Task: estimate the DFT-r2SCAN result for NaCl-type scandium monosulfide (uniaxially strained by -2.25% along [001]) (remark: without LO-TO splitting).
Answer: top optical phonon 364 cm⁻¹

Q: What does DFT-r2SCAN give for CuNiCaSi in P-6m2?
A: The energy of formation is -0.4 eV per atom.

Q: What does DFT-r2SCAN give for Bi4PbSnCd2 in I-4?
A: The volume is 39 Å³ per atom.

Q: What does DFT-HSE06 give for gallium phosphide?
A: The theoretical smallest direct gap is 2.828 eV.
When it is measured, the smallest direct gap is 2.78 eV (298 K, at zone centre).

Task: estimate the MS-PBEl result for Ga2PN in P3m1.
Answer: density of states within about 0.2 eV of the Fermi level 0.068 states/eV per atom

Q: What does DFT-PBEsol give for Ga2SbSe4 in I4/m (in the Ga2SbS4 lattice)?
A: The theoretical band gap is 0.0 eV.

Q: What does optB86b-vdW give for L12 Pt3Ti (uniaxially strained by +2% along [111])?
A: The density of states within about 0.2 eV of the Fermi level is 0.473 states/eV per atom, the mean Fermi velocity is 2.397 10⁵ m/s, the energy relative to the unstrained cell is 6.581 meV/atom and the uniaxial stress, positive in tension is 6.987 GPa.

Task: estimate the DFT (LDA) result for carbon disulfide in Cmce (pressure: 1.5 GPa).
Answer: volume 19 Å³ per atom

Q: What does DFT-r2SCAN give for CaNi3ZnAl in P2/m?
A: The electron-phonon coupling constant λ is 0.261 and the electrons' mean free path at 300 K is 8.525 nm.

Q: What does DFT-PBEsol give for chalcopyrite TlCuTe2?
A: The density of states within about 0.2 eV of the Fermi level is 0.125 states/eV per atom, the shear modulus (Hill average) is 17.04 GPa, the Young's modulus (Hill average) is 45.48 GPa, the elastic constant C11 is 59.44 GPa, the elastic constant C12 is 39.46 GPa and the elastic constant C13 is 38.48 GPa.

Q: What does vdW-DF3-opt1 give for PtK2S2 in Cmc21 (pressure: 2 GPa)?
A: The volume is 23 Å³ per atom.
As measured, PtK2S2 (Immm) at ambient pressure has a volume of 23.82 Å³/atom (diffraction).

Task: estimate the DFT-PBEsol result for Al7InAs5Sb3 in R3m.
Answer: energy of formation -0.3 eV per atom

Task: estimate the DFT-HSE06 result for NbTiC2 in R3m.
Answer: theoretical band gap 0.0 eV

Q: What does r2SCAN+D3(BJ) give for lithium zinc iodide in Cmmm?
A: The volume is 29 Å³ per atom.
In the lab, Li2ZnI4 (Pnma) shows a volume of 31.79 Å³/atom (diffraction).

Q: What does rVV10 give for TiTeH2 in R-3m?
A: The volume is 13 Å³ per atom.

Task: estimate the DFT-r2SCAN result for SrPt2SiAl in I-4m2 (in the SrPt2GaAl lattice).
Answer: density of states within about 0.2 eV of the Fermi level 0.453 states/eV per atom, Drude plasma energy (mean over directions) 5.613 eV, Drude plasma energy (in the basal plane) 6.499 eV, Drude plasma energy (along c) 3.167 eV, resistivity times mean free path, ρλ (mean over directions) 11.73 10⁻¹⁶ Ω m² and resistivity times mean free path, ρλ (in the basal plane) 8.791 10⁻¹⁶ Ω m²

Task: estimate the WC result for cesium selenide in Fm-3m (in the Cs2S lattice).
Answer: theoretical smallest direct gap 2.578 eV

Task: estimate the RPA@r2SCAN result for IrCo2Si3 in P4/mmm.
Answer: energy of formation -0.2 eV per atom

Q: What does N12 give for Nb3ZrC3 in R3m?
A: The volume is 13 Å³ per atom.

Task: estimate the CAM-B3LYP result for Ru3As7P5 in P1.
Answer: volume 18 Å³ per atom

Q: What does DFT-r2SCAN give for ditungsten nitride in P63/mmc (ε_biax = +3% in the (10-10) plane)?
A: The density of states within about 0.2 eV of the Fermi level is 0.552 states/eV per atom, the energy relative to the unstrained cell is 38.79 meV/atom and the mean in-plane stress, positive in tension is 15.69 GPa.

Q: What does DFT-PBEsol give for LaCuTe in P-6m2?
A: The density of states within about 0.2 eV of the Fermi level is 0.236 states/eV per atom, the Drude plasma energy (mean over directions) is 1.743 eV, the Drude plasma energy (in the basal plane) is 1.811 eV, the Drude plasma energy (along c) is 1.596 eV, the resistivity times mean free path, ρλ (mean over directions) is 73.66 10⁻¹⁶ Ω m² and the resistivity times mean free path, ρλ (in the basal plane) is 74.86 10⁻¹⁶ Ω m².

Task: estimate the DFT-HSE06 result for In4ZnSb4S in R3m.
Answer: energy of formation -0.3 eV per atom

Task: estimate the DFT-HSE06 result for Au2CaSi2 in I4/mmm.
Answer: theoretical band gap 0.0 eV